DFT results

| Formula | Space group | Case | experiment | Method | Remark | Result |
|---|---|---|---|---|---|---|
| ZrRu2N3 | P4/mmm | - | - | DFT-PBEsol | - | formation energy -0.19 eV/atom |
| tetragonal Ca1 Ir1 La1 Sr2 | P4/mmm, no. 123 | - | - | DFT-HSE06 | - | density of states within about 0.2 eV of the Fermi level 0.604 states/eV per atom; shear modulus (Hill average) 17.53 GPa; Young's modulus (Hill average) 44.31 GPa; elastic constant C11 52.61 GPa; elastic constant C12 9.70 GPa; elastic constant C13 20.38 GPa |
| monoclinic Ag1 Cu2 Lu3 O6 | C2/m, no. 12 | - | - | DD-RSH-CAM | - | theoretical band gap 4.51 eV |
| In3PSb2 | P3m1 | - | - | OFR2 | - | density of states within about 0.2 eV of the Fermi level 0.044 states/eV per atom |
| monoclinic As2 Pd1 Pt1 Sr2 | Pc, no. 7 | - | - | r2SCAN+D3(BJ)-ATM | - | density of states within about 0.4 eV of the Fermi level 0.391 states/eV per atom |
| cubic Mg2 Si1 | Fm-3m, no. 225 | +1% biaxial strain in the (110) plane | - | DFT-PBEsol | - | energy relative to the unstrained cell 1.697 meV/atom; mean in-plane stress, positive in tension 1.271 GPa |
| orthorhombic Fr1 H1 Pd1 | Cmcm, no. 63 | - | - | BEEF-vdW | - | formation energy -0.21 eV/atom |
| WO2Cl2 | Cmcm | - | WO2Cl2 (Cc): band gap = 2.8 eV (UV-vis diffuse reflectance) | DFT-HSE06 | - | theoretical band gap 3.54 eV |
| tetragonal Ga1 Ir2 Mn1 | P4/mmm, no. 123 | - | - | DFT-r2SCAN | - | lowest optical phonon at the zone centre (negative if imaginary) 103.5 cm⁻¹ |
| trigonal Ag1 Al2 Au2 Mg1 | P-3m1, no. 164 | - | - | DFT-HSE06 | doubtful: it includes the strain energy of another functional's geometry | formation energy -0.37 eV/atom |
| tetragonal Fe1 Ir1 Ni1 | I4mm, no. 107 | - | - | DFT-PBEsol | - | density of states within about 0.2 eV of the Fermi level 1.231 states/eV per atom; mean Fermi velocity 3.214 10⁵ m/s; spin polarisation near the Fermi level 7.89 %; shear modulus (Hill average) 128.6 GPa; Young's modulus (Hill average) 329.3 GPa; elastic constant C11 460.8 GPa |
| Sc6TeS12 | R-3 | - | - | SOGGA | - | formation energy -1.41 eV/atom |